Calculated properties

Within r2SCAN, Na2Be2SbAs (space group P-3m1) (2 + 2 superlattice) is found to have a hole mass (harmonic mean over directions) of 0.307 m_e. Within PBEsol, tetragonal SrAgCuSi2 (strontium silver copper silicide) (space group I-4m2) is found to have a density of states within about 0.2 eV of the Fermi level of 0.311 states/eV per atom, a shear modulus (Hill average) of 51.72 GPa, a Young's modulus (Hill average) of 130.1 GPa, an elastic constant C11 of 156.6 GPa, an elastic constant C12 of 35.69 GPa and an elastic constant C13 of 66.24 GPa. rhombohedral Pb3Se3SnTe (space group R3m) was studied in GFN1-xTB (tight binding), where its lowest optical phonon at the zone centre (negative if imaginary) equals 34.32 cm⁻¹. bixbyite In2O3 (space group Ia-3) was studied in OFR2, where its calculated band gap equals 1.1 eV. As measured, it has a band gap of 2.7 eV. Within RPA@r2SCAN, cubic NiGe (nickel germanide) (space group P213) is found to have a formation energy of -0.1 eV/atom. cubic ScRu2Ga intermetallic (space group Fm-3m) (cell parameters taken from ScCu2Ga) was studied in r2SCAN, where its mean distance to the nearest neighbour equals 2.655 Å and its mean distance from the Ru site to its 8 nearest neighbours equals 2.655 Å. tetragonal La2Y2Pt2O (lanthanum yttrium platinum oxide) (space group I4/mmm) was studied in LDA, where its formation energy equals -1.7 eV/atom. orthorhombic ordered Sn0.6Ge0.4 (space group Imm2) was studied in BEEF-vdW, where its density of states within about 0.2 eV of the Fermi level equals 0.131 states/eV per atom. Ba2CaBi2 (space group P-3m1) was studied in PBEsol+D3(BJ), where its formation energy equals -0.9 eV/atom. SrAgP (space group P63/mmc) was studied in PBEsol+D3(BJ), where its volume equals 21 Å³/atom. As measured, it has a volume of 23.09 Å³/atom (diffraction). Ru3Cu2Ag (space group P3m1) was studied in HSE06, where its magnetic moment equals 0.4 μB/atom. orthorhombic AlO (aluminum oxide) (space group Immm) (cell parameters taken from GaO) was studied in r2SCAN, where its calculated band gap equals 2.7 eV.